TiSb2 in I4/mcm
functional: r2SCAN
modulus of rigidity: 55 GPa
E: 139 GPa

Sc-Ni-Ga compound ScNiGa in Imm2, no. 44, no spin
functional: PBE
ΔEf: -0.6 eV/atom

TbAsO4 in I41/a
functional: PBE
volume: 12 Å3/atom
experiment: TbAsO4 (I41/amd): volume 13.24 Å³/atom (diffraction)

Nd3GaN in Pm-3m
functional: PBE
ΔEf: -0.8 eV/atom

Pb3Zn3WO6(PO4)2 in P321
functional: r2SCAN
r2SCAN electronic dielectric constant: 4.06

Mn3LiO2F3 in C2, no. 5
functional: r²SCAN+U
largest atom-resolved magnetic moment: 4.12 μ_B
spontaneous magnetization: 0.00 T
E(lowest non-FM order) − E(FM): -111.1 meV per magnetic atom

Ca2SnBr6 in P-3m1
functional: HSE06
calculated smallest direct band-gap energy Eg,dir: 2.98 eV

potassium copper oxide (K3CuO2) in P4_2/mnm, no. 136, no spin
functional: r2SCAN
theoretical density: 2.81 g/cm^3
crystal binding energy relative to isolated atoms: 3.21 eV/atom